At the PW91 level, tetragonal TaCoCuAl (space group P4mm) shows a density of states within about 0.2 eV of the Fermi level of 0.608 states/eV per atom, a mean Fermi velocity of 3.632 10⁵ m/s, a Drude plasma energy (mean over directions) of 4.592 eV, a Drude plasma energy (in the basal plane) of 5.205 eV, a Drude plasma energy (along c) of 3.013 eV and a resistivity times mean free path, ρλ (mean over directions) of 11.57 10⁻¹⁶ Ω m².
According to PBEsol, zinc-blende CdTe (space group F-43m) has a volume of 34.2 Å³ per atom. As measured, it has a volume of 34.01 Å³/atom (diffraction).